{"compound": "L12 MnPt3", "space_group": "Pm-3m", "method": "r2SCAN meta-GGA", "density of states N(E) averaged over approximately EF ± 0.4 eV [states/eV per atom]": 0.690, "spin polarisation in the vicinity of the Fermi level [%]": 14.90, "largest local magnetic moment (spin contribution) [μB]": 4.089, "experimental value": "ordered moment 3.6 μB (Cu3Au type, for Mn, 77 K, atomically ordered)"}
{"compound": "diamond (C)", "system": "substitutional aluminum impurity, 1 in every 54 substituted", "method": "DFT-LDA", "remark": "doubtful: it includes the strain energy of another functional's geometry", "ΔE_sub [eV]": 7.58}
{"compound": "rhombohedral Au3Y3Se4S2", "space_group": "#146", "method": "DFT (PBEsol)", "remark": "doubtful: it includes the strain energy of another functional's geometry", "formation energy per atom [eV atom⁻¹]": -1.04}
{"compound": "trigonal K2TiF6", "space_group": "#164", "system": "neutral native fluorine interstitial, 27-atom supercell", "method": "DFT (PBEsol)", "net spin magnetic moment per cell [μB]": 1, "largest local magnetic moment (spin contribution) [μB]": 0.351}
{"compound": "antifluorite Mg2Ge(3 1 1)", "system": "t_film = 17.3 Å", "method": "DFT (PBEsol)", "work function [eV]": 3.85}
{"compound": "orthorhombic In6Al2SbAs7", "space_group": "#38", "method": "DFT (PBE)", "ΔE_mix vs. Pmm2 In3AlSb4 and Pmm2 In3AlAs4 [meV per atom]": 8.524}
{"compound": "trigonal InGa2SbAs2(11-20)", "space_group": "#156", "system": "t_film = 4.3 Å", "method": "HSE06 hybrid DFT", "ionization potential (IP) [eV]": 5.46}
{"compound": "triclinic In3GaSe2S4", "space_group": "#1", "method": "DFT-LDA", "calculated E_gap [eV]": 0.00}
{"compound": "Ag3In2", "space_group": "R-3m", "method": "DFT-LDA", "density of states N(E) averaged over approximately EF ± 0.4 eV [states/eV per atom]": 0.284}
{"compound": "orthorhombic K5Sr2Sb3", "space_group": "#69", "system": "substitutional barium on the potassium site (12-fold site), 1 in every 15 substituted", "method": "DFT (PBE)", "remark": "doubtful", "net spin magnetic moment per cell [μB]": 0.184, "largest local magnetic moment (spin contribution) [μB]": 0.004}
{"compound": "PbS", "space_group": "P63mc", "system": "(11-20) surface, 6.2 Å film", "method": "PET-OMat-S (machine-learned potential)", "surface energy [J/m2]": 0.39}
{"compound": "tetragonal ordered Sn0.2Si0.8C", "space_group": "#82", "method": "DFT (PBEsol)", "a-axis lattice constant [Å]": 7.089, "lattice parameter c [Å]": 4.499}
{"compound": "orthorhombic ordered Ge0.5Si0.5O2(0 1 0)", "space_group": "#65", "system": "t_film = 9.3 Å", "method": "vdW-DF-cx", "surface energy [J/m2]": 1.54}
{"compound": "ordered chalcopyrite ZnSnP2(1 1 0)", "system": "t_film = 3.9 Å", "method": "DFT (PBE)", "remark": "doubtful: it includes the strain energy of another functional's geometry", "surface energy [J/m2]": 0.63}
{"compound": "CaScPt4", "space_group": "F-43m", "system": "Na substituting for Ca, 1 in 4", "method": "r2SCAN meta-GGA", "density of states N(E) averaged over approximately EF ± 0.4 eV [states/eV per atom]": 0.617}
{"compound": "orthorhombic NbPS", "space_group": "#71", "method": "r2SCAN meta-GGA", "volume [A^3/atom]": 16.3, "experimental value": "volume 16.08 Å³/atom (diffraction)"}
{"compound": "tetragonal MnGaSn(1 0 0)", "space_group": "#129", "system": "t_film = 10.1 Å", "method": "DFT-LDA", "work function [eV]": 4.70}
{"compound": "BP", "system": "(110) film, about 8 Å thick", "method": "DFT-LDA", "ionization potential (IP) [eV]": 5.82}
{"compound": "chalcostibite CuSbS2", "space_group": "Pnma", "system": "(010) surface, 3.8 Å film", "method": "PBE+D3", "ionization potential (IP) [eV]": 4.94, "experimental value": "CuSbS2 (Pnma): ionisation energy 4.98 eV (XPS)"}
{"compound": "Hf2ZrS3Se3", "system": "neutral zirconium on the hafnium site (next to 2 S and 4 Se) in a sheet, 27-atom supercell", "method": "DFT (PBEsol)", "ionization potential (IP) [eV]": 5.81}
{"compound": "AgAlW2O8", "space_group": "P2/c", "method": "r2SCAN meta-GGA", "formation energy per atom [eV atom⁻¹]": -2.27}
{"compound": "monoclinic PbGe2SiO8", "space_group": "#5", "system": "substitutional nitrogen on the oxygen site (site 4 of 4), N doping level: 12.5%", "method": "PBE+D3", "net spin magnetic moment per cell [μB]": 1, "largest local magnetic moment (spin contribution) [μB]": 0.986}
{"compound": "trigonal ordered Ga0.5Al0.5N", "space_group": "#156", "method": "HSE06@PBE", "calculated largest energy gap near the Fermi level [eV]": 3.860, "calculated energy gap between occupied and unoccupied states [eV]": 3.860}
{"compound": "cubic ordered SrTe0.75S0.25", "space_group": "#221", "method": "DFT (PBEsol)", "me* [m₀]": 0.34}
{"compound": "ScAlTaVO8", "space_group": "I-4", "method": "r2SCAN meta-GGA", "formation energy per atom [eV atom⁻¹]": -2.98}
{"compound": "orthorhombic GeS", "method": "DFT-LDA", "me* [m₀]": 0.25}
{"compound": "monteponite (CdO)", "method": "HSE06 hybrid DFT", "remark": "doubtful: the step to a band edge, which was taken from another method's bands, may not hold here", "calculated E_gap [eV]": 0.78, "experimental value": "optical gap 2.3 eV (undoped)"}
{"compound": "Ge5Si3", "space_group": "P3m1", "system": "P substituting for Si (site 1 of 6), 1 in 18", "method": "DFT (PBEsol)", "a-axis lattice constant [Å]": 3.945, "lattice parameter c [Å]": 25.75, "average nearest-neighbor distance at the 4-coordinate dopant site [Å]": 2.363, "per-atom volume change ΔV/V0 [%]": -0.324}
{"compound": "tetragonal Al2MnCu(1 1 0)", "space_group": "#123", "system": "t_film = 8.0 Å", "method": "optB88-vdW", "remark": "doubtful: it includes the strain energy of another functional's geometry", "surface energy [J/m2]": 1.71}
{"compound": "CoCu", "space_group": "C2/m", "system": "(100) surface, 4.1 Å film", "method": "DFT (PBE)", "density of states N(E) averaged over approximately EF ± 0.2 eV [states/eV per atom]": 0.965, "spin polarisation in the vicinity of the Fermi level [%]": -66.57, "largest local magnetic moment (spin contribution) [μB]": 1.776}
{"compound": "monoclinic Tl2ZnI3Cl", "space_group": "#4", "method": "AM05", "remark": "doubtful: the cell and its end members may not have kept one structure", "ΔE_mix vs. P21 Tl2ZnI4 and P21 Tl2ZnCl4 [meV per atom]": 7.433}
{"compound": "cubic LuB6", "space_group": "#221", "method": "r2SCAN meta-GGA", "density of states N(E) averaged over approximately EF ± 0.4 eV [states/eV per atom]": 0.114}